| compound | space group | system | theory | remark | result | measured |
|---|---|---|---|---|---|---|
| RbKNi4Co2O12 | C2/m | - | r²SCAN+U | - | mean atomic volume 13.2 Å3/atom | - |
| trigonal lanthanum oxytelluride | P-3m1 | - | DFT-HSE06 | - | mean atomic volume 22.4 Å3/atom | La2O2Te (I4/mmm): volume 22.26 Å³/atom (diffraction) |
| rhombohedral Bi3Ge3LaS3Se9 | R3c | - | DFT-r2SCAN | - | formation enthalpy -0.62 eV/atom | - |
| rhombohedral In3Te9Y4 | R-3m | - | vdW-DF3-opt2 | - | mass per unit volume 5.86 g/cm^3; signed distance to the hull of all other phases (positive above) 77 meV per atom; density of states at the Fermi energy 0.39 per eV per atom | - |
| trigonal N6NbZr5 | P-3m1 | no spin | DFT-r2SCAN | - | computed band gap 0.00 eV | - |
| AlN | I-43d | - | DFT-r2SCAN | - | computed band gap 3.28 eV | AlN (2H, P63mc): band gap 6.2 eV (direct) |
| cubic AsRhSe | P213 | gap: G0W0, wavelength: 365, period: 100, width: 30, height: 150 | r²SCAN+rVV10 with the gap of G₀W₀@r²SCAN, with independent particles | - | film RI at 365 nm 3.90; imaginary part of the film's refractive index at 365 nm 2.97 | - |
| monoclinic BaPrS4Sc2Se2Tl | Cc | - | DFT-r2SCAN | 4f moments left out | total magnetic moment per atom 0.00 μB/atom | - |
| orthorhombic Al2As4MgSi(010) surface | Pmn21 | - | DFT-r2SCAN | - | γ_surf 0.68 J/m² | - |
| PtSnO4 | C2/m | temperature: 300 | DFT-r2SCAN | - | phonon thermal conductivity along the c axis at 300 K from r2SCAN Boltzmann transport calculations 21.23 W m⁻¹ K⁻¹ | - |
| hexagonal ordered W0.75Mo0.25Te2 | P63/mmc | temperature: 300 | r²SCAN+rVV10 | - | phonon thermal conductivity along the c axis at 300 K from r2SCAN Boltzmann transport calculations 2.52 W m⁻¹ K⁻¹ | - |
| orthorhombic BiNaPbSe3 | Imm2 | - | r²SCAN+rVV10 | - | computed band gap 0.49 eV | - |
| rhombohedral InO3Ta | R-3 | - | r²SCANh | - | high-frequency relative permittivity 4.99; wavenumber of the lowest optical phonon at the Γ point 46 cm^-1; wavenumber of the highest vibrational mode at the Brillouin zone center with TO–LO splitting 777 cm^-1 | - |
| Li2PdC2 | P-3m1 | - | DFT-HSE06 | - | mean atomic volume 13.2 Å3/atom | - |
| Co5B16 | Pmma | (001) surface, no spin | DFT-r2SCAN | - | γ_surf 2.62 J/m² | - |
| tetragonal Al38MgSb40Si | P-42m | - | r²SCAN+rVV10 | - | signed distance to the hull of all other phases (positive above) 24 meV per atom; density of states at the Fermi energy 0.11 per eV per atom | - |
| hexagonal PdPtSi | P-62m | - | DFT-r2SCAN | - | mass per unit volume 12.66 g/cm^3; signed distance to the hull of all other phases (positive above) 13 meV per atom; atomisation energy per atom 5.55 eV/atom; density of states at the Fermi energy 0.18 per eV per atom | - |
| rhombohedral B4Be3Na6O12 | R3c | - | DD-RSH-CAM | - | computed band gap 7.95 eV | - |
| Sc2AsSe | R-3m | - | r²SCAN+rVV10 | - | formation enthalpy -1.78 eV/atom | - |
| ReB2-type RuB2 | P63/mmc | spin-orbit: if heavy | linear response in r²SCAN | - | λe-ph 0.57 | RuB2 (Pmmn): electron–phonon coupling constant 0.45 (polycrystal, by McMillan's formula, McMillan formula) |
| GaNbO4 | C2/m | - | Meep, on r²SCAN with the gap of HSE06 | - | polarization contrast ratio of the wire grid at a wavelength of 193 nm 35.7 dB; optical transmittance of the wire grid at a wavelength of 193 nm 16 % | - |
| wurtzite BeSe | P63mc | - | DFT-r2SCAN | - | formation enthalpy -0.93 eV/atom | - |
| HfNb2O7 | C2/c | - | DFT-HSE06 | - | total magnetic moment per atom 0.00 μB/atom | - |
| YSbO4 | P2/c | - | DFT-HSE06 | - | computed band gap 4.39 eV | - |